Q: What does r²SCAN+rVV10 give for Ni2MnTe3 [P21/m]?
A: The atomic volume is 22.1 Å^3/atom.

Task: estimate the r²SCAN+rVV10 result for Zn2SnO4 [P4122].
Answer: atomic volume 11.5 Å^3/atom

Task: estimate the r²SCAN+U result for NiCr2O4 [Imma].
Answer: atomic volume 10.3 Å^3/atom
When NiCr2O4 (I41/amd) is measured, the volume is 10.07 Å³/atom (diffraction).

Q: What does r²SCAN+rVV10 give for La2GeS [#141]?
A: The atomic volume is 28.0 Å^3/atom.

Task: estimate the DFT-r2SCAN result for Bi2SeS2 [#62] (no spin).
Answer: atomic volume 27.9 Å^3/atom

Task: estimate the DFT-r2SCAN result for Rh3PtH [#221].
Answer: atomic volume 11.8 Å^3/atom

Task: estimate the r²SCANh result for BiInO3 [Pna21].
Answer: atomic volume 14.1 Å^3/atom
In the lab, BiInO3 (Pna21) shows a volume of 13.99 Å³/atom (diffraction).

Q: What does r²SCAN+U give for CaSnF6 [#148]?
A: The atomic volume is 17.1 Å^3/atom.

Q: What does DFT-r2SCAN give for Zr4Ir2N [#227]?
A: The atomic volume is 17.1 Å^3/atom.

Q: What does DFT-r2SCAN give for V36MoRh17C18 [P-6m2]?
A: The atomic volume is 11.4 Å^3/atom.

Q: What does B3LYP give for Ca7Zn24GeO32 [P1]?
A: The atomic volume is 13.4 Å^3/atom.

Task: estimate the r²SCAN+rVV10 result for K3GdI3Cl3 [R3].
Answer: atomic volume 38.6 Å^3/atom